Task: estimate the HSE06+D3 result for rhombohedral DySbTe3 (R3m, #160).
Answer: atomic volume 30.9 Å3/atom

Q: What does DFT (r2SCAN) give for MgPd3Sn (C2/c)?
A: The current spin polarization P (majority minus minority) is 0.00 %, the smallest principal value of the plasma frequency tensor is 4.70 eV, the free-carrier plasma frequency along the direction where it is highest is 7.00 eV, the ρλ product is 11.7 10⁻¹⁶ Ω m², the product of bulk resistivity and mean free path along the most favourable axis is 8.9 10⁻¹⁶ Ω m² and the resistivity–mean free path product along the least favorable axis is 20.7 10⁻¹⁶ Ω m².

Q: What does AMSET without the carriers' screening of phonons (r2SCAN's bands fitted to HSE06's, without spin-orbit coupling) give for rhombohedral Sr2SbBr (R-3m, #166) (temperature: 900, bands: hse06, carriers: holes, doping: 19)?
A: The p-type carrier mobility at 900 K computed with AMSET is 1 cm²/Vs, the μ_h (AMSET, 900 K, second-best axis) is 1 cm²/Vs, the relative contribution of polar optical phonons to hole scattering in the pure crystal at 900 K is 92 %, the intrinsic hole–polar-phonon scattering rate at 900 K is 913.7 per ps, the AMSET carrier mobility at a p-type doping level of 10¹⁹ cm⁻³ and T = 900 K is 1 cm²/Vs and the AMSET-predicted p-type electrical conductivity at a carrier density of 10¹⁹ cm⁻³ and T = 900 K is 1 S/cm.

Q: What does hybrid DFT (HSE06) give for NaCl-type strontium oxide?
A: The computed E_g^dir is 4.88 eV.
Measurements on it find a smallest direct gap of 5.79 eV (at X, at an unstated temperature, by optical measurements, on a single crystal).

Q: What does HSE06, without spin-orbit coupling give for calcite-type scandium borate (R-3c, #167)?
A: The computed photodiode band gap is 6.30 eV.

Q: What does r2SCAN+U give for trigonal Pb3Mn5V2O16 (P-3m1, #164)?
A: The formation energy from the elements is -2.00 eV/atom.

Task: estimate the DFT (r2SCAN) result for orthorhombic NbGaSi (Cmcm, #63).
Answer: net spin moment 0.00 μ_B/atom

Q: What does DFT (r2SCAN) give for rhombohedral Sc5SbSe4 (R-3m, #166)?
A: The net spin moment is 0.00 μ_B/atom.

Task: estimate the hybrid DFT (HSE06) result for MgCd3S4 (P-43m).
Answer: computed E_gap 2.66 eV

Q: What does r2SCAN+rVV10 give for tetragonal Ca3MgSe4 (P4/mmm, #123)?
A: The atomic volume is 24.5 Å3/atom.

Task: estimate the r2SCAN+rVV10 result for tetragonal Ti2MoZn (P4/mmm, #123).
Answer: theoretical density 6.88 g/cm3, energy relative to competing phases -13 meV/atom, cohesive energy (E_coh) 4.59 eV/atom and density of states at the Fermi level 0.92 per eV per atom

Task: estimate the r2SCAN+rVV10 result for rhombohedral CsHoTe2 (R-3m, #166) (remark: 4f moments left out).
Answer: net spin moment 0.00 μ_B/atom

Task: estimate the DFT (r2SCAN) result for Sc3GaC (Pm-3m).
Answer: atomic volume 17.8 Å3/atom

Q: What does Boltzmann equation in r2SCAN+rVV10 give for trigonal NdPtI (P-3m1, #164) (temperature: 300)?
A: The κ_l,avg (300 K, phonon BTE, r2SCAN) is 1.30 W m-1 K-1, the κ_lat along the lowest-conductivity axis (T = 300 K, BTE, r²SCAN) is 0.51 W m-1 K-1, the κ_lat anisotropy (most conductive over least conductive direction) at T = 300 K in r2SCAN with a dispersion correction is 3.31, the mode-averaged phonon linewidth normalized by frequency at 300 K in r2SCAN with van der Waals corrections is 2.8 % and the proportion of κ_L due to wave-like phonon tunnelling at 300 K (Boltzmann equation, r2SCAN) is 8.00 %.

Q: What does DFT (r2SCAN) give for orthorhombic K3In3Bi2 (Cmcm, #63)?
A: The theoretical density is 4.74 g/cm3, the energy relative to competing phases is 106 meV/atom, the cohesive energy (E_coh) is 2.11 eV/atom and the density of states at the Fermi level is 0.15 per eV per atom.

Task: estimate the hybrid DFT (HSE06) result for tetragonal BeCdGe2Sb4 (I-4, #82).
Answer: computed E_g^dir 0.58 eV and computed band gap including spin-orbit coupling 0.22 eV